BaNiPb2 [#63], uniaxial [100] strain of -0.5% by HSE03 => atomic volume 28 A^3/atom
Ca2Ni2O5 [#123], (110) biaxial strain, ε = +2.4% by HSEsol => atomic volume 11 A^3/atom
C26H12F2N2O4 [#14] by HSE06+D3 => atomic volume 10 A^3/atom; vs experiment: volume = 10.64 Å³/atom (295 K, diffraction)
lanthanum disilicate [#12] by DFT-PBEsol => atomic volume 15 A^3/atom; vs experiment: La2Si2O7 (P-1): volume = 13.17 Å³/atom (diffraction)
Yb2AgAuIn4 [#38] by MACE-MPA-0 (machine-learned potential) => atomic volume 24 A^3/atom
W2CoNi2Si4 [#156] by DFT-HSE06 => atomic volume 14 A^3/atom
ZnI2 [R-3m] by MACE-MPA-0+D3(BJ) (machine-learned potential) => atomic volume 31 A^3/atom
Ta2FeIr2CoAl2 [#115] by MACE-MPA-0 (machine-learned potential) (remark: doubtful: it relaxed to a cell whose proportions differ from the given one's by over 8%) => atomic volume 14 A^3/atom
Mo2WRu4Co [#12], P = 2.5 GPa by DFT-r2SCAN => atomic volume 14 A^3/atom
AlBNP [#12] by r2SCAN+rVV10 => atomic volume 13 A^3/atom
ScIn2Al2As5 [#160] by PET-OMAD-S (machine-learned potential) => atomic volume 26 A^3/atom
Co3CuNi4 [#8], (001) biaxial strain, ε = -3% by DFT-r2SCAN => atomic volume 10 A^3/atom
C4H6N4O3S2 [#2], P = 6 GPa by PET-MAD-S 1.6+D3(BJ) (machine-learned potential) => atomic volume 9 A^3/atom; vs experiment: C4H6N4O3S2 (P-1) at ambient pressure: volume = 10.81 Å³/atom (100 K, diffraction)
NiCu [Pm-3m] by r2SCAN-L => atomic volume 11 A^3/atom
SrSn2Se3 [Immm], -2.4% uniaxial strain along [010] by DFT-HSE06 => atomic volume 28 A^3/atom
alpha-bismuth oxide [#14], uniaxial [100] strain of -2% by SevenNet-l3i5 (machine-learned potential) => atomic volume 17 A^3/atom; vs experiment: unstrained Bi2O3 (P21/c): volume = 16.47 Å³/atom (diffraction)
TlMgSbBr6 [P-31c] by DFT-HSE06 => atomic volume 36 A^3/atom
Ti6Al3C2N [#182] by PET-OMat-S (machine-learned potential) => atomic volume 14 A^3/atom
C22H12Se4 [#2] by r2SCAN+rVV10+SOC => atomic volume 11 A^3/atom
CaBi2S4 [#166] by DFT (LDA) => atomic volume 24 A^3/atom
Ba2AgAuIn [#44], uniaxial [010] strain of -1.2% by PET-MAD-S 1.6 (machine-learned potential) => atomic volume 31 A^3/atom
InP3N4 [#8] by SevenNet-0 (machine-learned potential) (remark: doubtful: it relaxed to a cell whose proportions differ from the given one's by over 8%) => atomic volume 13 A^3/atom
Mo3Ge [#194] by DFT-r2SCAN => atomic volume 15 A^3/atom
BaCrO4 [I41/a], at 2.5 GPa by DFT-HSE06 => atomic volume 15 A^3/atom; vs experiment: BaCrO4 (Pnma) at ambient pressure: volume = 15.38 Å³/atom (diffraction)